Calculated properties

Compound  Symmetry  System  Theory  Remark  Result  expt.
Ge₄S₂SeTe  Pm, No. 6  (001) biaxial strain, ε = +1%  HSE06@PBE  -  calculated smallest direct gap 1.213 eV  -
Pb₂GeSiO₈  Cmm2, No. 35  -  r²SCAN  -  shear modulus (Hill average) 86.80 GPa; Young's modulus (Hill average) 226.3 GPa; Poisson's ratio (Hill average) 0.303; longitudinal speed of sound in a polycrystal 6.180 km/s; transverse speed of sound in a polycrystal 3.282 km/s  -
TiO₂-II  Pbcn, No. 60  uniaxial [001] strain of +1.6%  GFN1-xTB (tight binding)  -  lowest optical phonon at the zone centre (negative if imaginary) 131.9 cm⁻¹  -
SrHgTe₂  R-3m, No. 166  -  GGA-PBEsol  doubtful: the gap is so narrow that the bands may be crossed or inverted  calculated smallest direct gap 0.487 eV  -
beta-Sn-type InSb  -  (001) biaxial strain, ε = -1%  PET-OMAD-S (machine-learned potential)  -  volume 26.4 Å³ per atom  unstrained InSb (F-43m): volume = 33.98 Å³/atom (diffraction)
In₃GaSe₂S₂  P3m1, No. 156  -  GW (G0W0 from PBE)  -  calculated band gap 1.28 eV  -
AlB₂  P6/mmm, No. 191  (0001) biaxial strain, ε = -1.5%  MACE-MPA-0 (machine-learned potential)  -  lowest optical phonon at the zone centre (negative if imaginary) 234.5 cm⁻¹  -
rock-salt HoBi  -  shear strain of +3% between the [110] and [001] directions  GGA-PBEsol  -  mean distance to the nearest neighbour 3.140 Å; shortest distance from Bi to its first shell of neighbours 3.140 Å; longest distance from Bi to its first shell of neighbours 3.140 Å  -
TiWSi₄  Amm2, No. 38  -  SCAN  -  volume 13.8 Å³ per atom  -
Bi2S3  Pnma  on the lattice of Bi2Se3  RPBE  -  hole mass (harmonic mean over directions) 1.098 m_e  -
alpha-ZnAl₂S₄  -  uniaxial [110] strain of -0.8%  PBE+rVV10L  -  hole mass (harmonic mean over directions) 0.623 m_e  -
ordered AlAs₀.₅Sb₀.₅  R3m, No. 160  -  PBE+D3(BJ)  -  lowest optical phonon at the zone centre (negative if imaginary) 56.38 cm⁻¹  -